| compound | space group | system | theory | remark | ionization potential [eV] | experiment |
|---|---|---|---|---|---|---|
| HfNCl | Pmmn, #59 | 2D slab, 2-layer-thick film | LDA | - | 6.41 | - |
| HfO2 | P42/nmc, #137 | (100) surface plane, 3.6 Å thick film | PBEsol | - | 6.18 | - |
| Cd2PI | P3m1, #156 | (11-20) surface plane, 10.9 Å thick film | PBE0@PBE | - | 5.80 | - |
| antifluorite K2S | - | (111) surface plane, 4.3 Å thick film | HSEsol | - | 3.77 | - |
| zinc-blende GaSb | F-43m | (110) surface, 10.8 Å film | PBEsol | - | 4.51 | ionisation energy = 4.76 eV (single crystal, (110) face, photoelectric threshold) |
| tetradymite-type Sb2SeTe2 | - | 2D slab, 2-layer-thick film | PBEsol+D3 | - | 4.82 | - |
| PbSnO2 | P4mm, #99 | 2D slab, 2-layer-thick film | rev-vdW-DF2 | doubtful | 3.25 | - |
| AsN | Cmc21 | sheet, 1 layer | LDA | - | 5.22 | - |
| ordered Mg0.5Zn0.5O | P-6m2, #187 | (11-20) surface plane, 3.5 Å thick film | HSE06@PBE | - | 6.16 | - |
| γ-GaSe | R3m, #160 | 2D slab, 4-layer-thick film | rev-vdW-DF2 | doubtful | 5.47 | GaSe (phase not stated): ionisation energy = 5.4 eV |
| SnGe2Se3 | P3m1, #156 | (11-20) surface plane, 8.0 Å thick film | PBEsol | - | 4.77 | - |
| delafossite AgInO2 | - | (11-20) surface plane, 9.9 Å thick film | LAK | - | 5.27 | - |
| ordered Al0.4Ga0.6P | I-4m2, #119 | (100) surface plane, 5.8 Å thick film | LDA | - | 5.67 | - |
| alpha-Ga2O3 | R-3c | (0001) surface, 4.5 Å film | HSE06@PBE | - | 7.45 | - |
| MgSn5O6 | Pm, #6 | 2D slab, 2-layer-thick film | PBE+D3(BJ) | doubtful | 4.19 | - |
| ordered KPbP0.5Sb0.5 | P3m1, #156 | (11-20) surface plane, 4.4 Å thick film | HSE06@PBE | - | 3.87 | - |
| ordered Ge0.4Si0.6 | C2/m, #12 | (001) surface plane, 10.6-Å-thick slab passivated with hydrogen | PBEsol | - | 4.72 | - |
| rock salt CaS | - | (001) surface plane, 8.5 Å thick film | HSE03 | - | 5.31 | - |
| AgO4I | I41/a | (001) surface, 11.7 Å film | r2SCAN | - | 7.38 | - |
| cubic GaP | - | (110) surface plane, 7.8 Å thick film | PBEsol | - | 5.40 | ionisation energy = 5.95 eV ((110) face) |
| Nb2Se3 | P21/m, #11 | (010) surface plane, 3.4 Å thick film | r2SCAN | - | 4.82 | - |
| alpha-quartz SiO2 | P3121 | (0001) surface, 12.7 Å film | PBE | - | 8.36 | SiO2 (amorphous): ionisation energy = 9.4 eV |
| InGaAs2 | - | (100) film, about 12 Å thick ({11-20} on the underlying hexagonal axes), with P for the outermost As | PBE+D4 | - | 5.13 | - |
| Cd3S2Te | P-3m1, #164 | (11-20) surface plane, 4.0 Å thick film | rev-vdW-DF2 | - | 5.77 | - |
| BiSbTe3 | P2/m, #10 | 2D slab, 2-layer-thick film | HSE06@PBE | - | 4.87 | - |
| Pt3SeS5 | R3, #146 | 2D slab, 2-layer-thick film | HSE06 | doubtful | 6.12 | - |
| ordered Hf0.5Ti0.5O2 | Pc, #7 | (010) surface plane, 10.0 Å thick film | vdW-DF-cx | - | 7.34 | - |
| K2Au2GeSe4 | Fddd, #70 | (001) surface plane, 11.8 Å thick film | PBE | - | 4.94 | - |
| ordered Cd0.75Zn0.25Se | Cm, #8 | (010) surface plane, 10.5 Å thick film | rSCAN | - | 6.09 | - |
| ordered Cd0.75Zn0.25O | C2/m, #12 | (010) surface plane, 4.9 Å thick film | r2SCAN0+D4 | doubtful: the step to a band edge, which was taken from another method's bands, may not hold here | 5.38 | - |
| BN | Fmm2, #42 | 2D slab, 1L nanosheet | TPSS | - | 5.79 | - |
| TiSiO4 | Cmmm | (010) surface, 12.7 Å film | PBEsol+U | - | 7.65 | - |